DFT results

| Formula | Space group | Case | Functional | Remark | Result | experimental value |
|---|---|---|---|---|---|---|
| Mo1 Sb3 W1 | Cm | at 1 GPa | PET-OMat-S (machine-learned potential) | - | V/N 21.4 Å³/atom | - |
| In2 P1 Sb1 | P4̄m2 | at 1.5 GPa | vdW-DF3-opt2 | - | V/N 23.9 Å³/atom | - |
| Ga2 In2 N1 Sb3 | R3̄m | - | SevenNet-0 (machine-learned potential) | - | C11 69.69 GPa; C12 52.07 GPa; C13 47.49 GPa; C33 57.59 GPa; C44 8.42 GPa | - |
| Ni8 Zn1 | I4/mmm | under uniaxial strain of +2% in the [110] direction, other dimensions fixed | HSE | - | calculated E_gap 0.00 eV | - |
| Co3 Mn2 Pt3 Re1 V3 | P1̄ | (100)-plane biaxial strain: -0.75% | PBEsol+DMFT | - | maximum PM-phase persistent d-shell moment 1.755 Bohr magnetons; largest unscreened (instantaneous) d-shell local moment 2.584 Bohr magnetons; quasiparticle mass renormalization 2.679 | - |
| Al3 Ni2 Ru4 Ti3 | P3m1 | - | PET-OMat-S (machine-learned potential) | - | softest optical mode frequency at q = 0 (negative if unstable) 100.3 cm⁻¹ | - |
| Hf3Mn2Pd | P4/mmm | - | MACE-MPA-0 (machine-learned potential) | - | V/N 16.6 Å³/atom | - |
| Co1 Mn1 Ni6 | Pmm2 | - | SevenNet-l3i5 (machine-learned potential) | - | Hill shear modulus 77.83 GPa; polycrystalline Young's modulus (Hill) 204.2 GPa; Poisson's ratio (Hill) 0.312; isotropic aggregate VP 5.677 km/s; transverse wave speed cT in a polycrystalline solid 2.969 km/s; Debye temperature from elastic constants 445.2 K | - |
| Al1 Mg2 Sc1 | I4/mmm | - | PET-OMat-S (machine-learned potential) | - | C44 46.48 GPa; Poisson's ratio (Hill) 0.240; isotropic aggregate VP 6.371 km/s; transverse wave speed cT in a polycrystalline solid 3.724 km/s; Debye temperature from elastic constants 445.8 K | - |
| Ag2 Au3 Mg1 Sc1 | C2 | - | HSE | - | calculated E_gap 0.00 eV | - |
| Pb4SnS3Se2 | I4/mmm | +2.4% biaxial strain in the (110) plane | GGA-PBEsol | doubtful: the gap is so narrow that the bands may be crossed or inverted | calculated E_gap 0.07 eV | - |
| Al2 C2 N1 Nb5 | R3̄m | - | OFR2 | - | calculated E_gap 0.00 eV | - |
| trirutile Ta₂VO₆ | - | - | r²SCAN | not the ground state | V/N 11.5 Å³/atom | volume = 11.05 Å³/atom (diffraction) |
| Mg1 P2 Pb1 | I4̄2d | - | HSE | - | calculated direct gap Eg,dir 1.147 eV; hole effective mass (harmonic mean over directions) 0.245 mₑ; median optical transition energy 4.144 eV | - |
| brownmillerite Sr₂In₂O₅ | - | (100)-plane biaxial strain: -0.8% | HSE | - | calculated E_gap 2.27 eV | - |
| Mo1 N1 Ta1 | P4/nmm | - | PET-OMAD-S (machine-learned potential) | - | V/N 12.1 Å³/atom | volume = 12.34 Å³/atom (diffraction) |